DFT (LDA) predicts that alpha-AgF2 (remark: doubtful: it includes the strain energy of another functional's geometry) has a formation energy of -1.25 eV/atom. Measurements on it find a formation enthalpy of -354 kJ/mol (298.15 K). PET-OMat-S (machine-learned potential) predicts that the Ni2PtFe (110) surface in Pmmm, no. 47 (8.3 Å film) has a surface energy per unit area of 1.79 J m⁻². PBE+D3(BJ) gives a 2D form of TiHf3Se8 in C2/m, no. 12 (1 layer) a distance between the outermost atomic planes of 3.208 Å and a lattice parameter along the a axis of 7.384 Å. LAK gives the (11-20) surface of MgSnN2 in P3m1 (6.8 Å film) (remark: doubtful: it includes the strain energy of another functional's geometry) a surface energy per unit area of 1.46 J m⁻². DFT (LDA) predicts that an In-on-Sn substitution (In_Sn) in SnSi5 in C2/m, no. 12 (16.7% In) has a lattice parameter along the a axis of 13.17 Å, a b lattice parameter of 3.905 Å, a c of 11.26 Å, an average bond length at the dopant site (4 nearest neighbors) of 2.525 Å and a volumetric strain based on volume per atom of -0.212 %. DFT-PBEsol gives a neutral Ti antisite on the Pt site (Ti_Pt) in half-Heusler SnPtTi (24-atom cell) a net spin magnetization integrated over the cell of 4 μB and a highest spin moment of any atom of 1.148 μB. DFT (LDA) gives a neutral N interstitial (N_i) in Zr2HfN3 in P2/m, no. 10 (24-atom cell) an electronic density of states near the Fermi level (within about 0.4 eV) of 0.268 states/eV per atom. PBE+D3 predicts that CdMg4O5 in Immm, no. 71 (remark: doubtful: it includes the strain energy of another functional's geometry) has a formation energy of -2.44 eV/atom. DFT-PBE gives the Nb3AsP2 (010) surface in Imm2, no. 44 (5.1 Å film) an electronic density of states near the Fermi level (within about 0.2 eV) of 0.917 states/eV per atom. hybrid DFT (HSE06) predicts that the gamma-CuCl (110) surface (9.4 Å film) has a calculated E_g of 2.74 eV. Measurements on bulk CuCl (F-43m) find a band gap of 3.4 eV. DFT-PBEsol predicts that Ta substituting for Mo in Mo3CP2 in R32 (16.7% Ta) has a lattice parameter along the a axis of 5.442 Å, a c of 9.175 Å, an average bond length at the dopant site (6 nearest neighbors) of 2.403 Å and a volumetric strain based on volume per atom of 1.643 %. DFT-PBE predicts that the (0001) face of sapphire (Al2O3) (6.6 Å film) has a mean nearest-neighbor separation of 1.793 Å, a separation of the film's two opposite outermost atomic planes of 4.380 Å and a min. internuclear distance of 1.704 Å.